First-principles data

With GLLB-SC, we obtain for CsPbBrCl$_{2}$ perovskite [#123] (biaxially strained by -2% in the (100) plane) a computed VBM–CBM gap of 2.91 eV. In the lab, unstrained CsPbBrCl2 (alloy, Pnma) shows a band gap of 2.88 eV.
Calculations on spinel Y$_{2}$CdS$_{4}$ (biaxially strained by -1.5% in the (001) plane) with r2SCAN yield a computed VBM–CBM gap of 1.55 eV.
Calculations on tetragonal barium peroxide [#139] with r2SCAN yield a computed VBM–CBM gap of 2.67 eV.
Calculations on Nb2Mo2O11 [R-3m] (on the lattice of V2Mo2O11) with HSEsol yield a computed VBM–CBM gap of 3.50 eV.